Calculated properties

- hexagonal InAlO3 (P63/mmc): HSE theoretical bandgap energy 4.06 eV
- rhombohedral SrCdI3 (R-3): HSE06+D3 theoretical bandgap energy 2.32 eV
- tetragonal CsLiWO4 (I-4): HSE theoretical bandgap energy 6.26 eV
- orthorhombic Ag2HfS3 (Cmce): HSE theoretical bandgap energy 1.96 eV
- CsPaO3 (Fd-3m): r²SCAN+rVV10 theoretical bandgap energy 3.20 eV
- orthorhombic TlVO3 (Pbcm): HSE theoretical bandgap energy 3.88 eV
- orthorhombic AlVO4 (Cmcm): r²SCAN theoretical bandgap energy 3.54 eV
- KCu3S2 (P-3m1): r²SCAN theoretical bandgap energy 1.43 eV; vs observed: KCu3S2 (C2/m): band gap 1.46 eV (powder, UV-vis absorption)
- rhombohedral LiAc2TaO6 (R-3): HSE theoretical bandgap energy 5.85 eV
- HfRuP (P-62m): r²SCAN theoretical bandgap energy 0.00 eV; vs observed: band gap 0 eV (a metal, no gap)
- tetragonal LiScO2 (I41/amd): DD-r²SCANH theoretical bandgap energy 6.95 eV
- tetragonal Al3BAs4O16 (I-4): r²SCAN theoretical bandgap energy 5.33 eV
- tetragonal CsCuSnF6 (I-4m2): HSE theoretical bandgap energy 2.85 eV
- MgBe2MoO6 (R-3): HSE theoretical bandgap energy 3.70 eV
- orthorhombic Ca2Pb (Pnma): rev-vdW-DF2 theoretical bandgap energy 0.00 eV; vs observed: band gap 0.46 eV (temperature dependence of resistivity)
- cubic Ca2SiS4 (Fd-3m): HSE theoretical bandgap energy 1.74 eV
- RhOF (Pmn21): HSE theoretical bandgap energy 2.13 eV
- Sr2SiSe4 (P21/m): r²SCAN+rVV10 theoretical bandgap energy 2.65 eV
- orthorhombic CuTaS3 (Pnma): HSE theoretical bandgap energy 1.15 eV; vs observed: optical gap 1.0 eV (roughly, at an unstated temperature, by diffuse reflectance, on a powder)
- tetragonal LaPt2Al2 (I4/mmm): r²SCAN theoretical bandgap energy 0.00 eV
- tetragonal RbNaMoO4 (I-4): G0W0 with spin-orbit coupling theoretical bandgap energy 7.76 eV
- ZrNI (R-3m): HSE theoretical bandgap energy 1.49 eV
- rhombohedral HgZnPo2O6 (R3): HSE theoretical bandgap energy 3.45 eV
- monoclinic KBICl3 (P21): r²SCAN theoretical bandgap energy 4.82 eV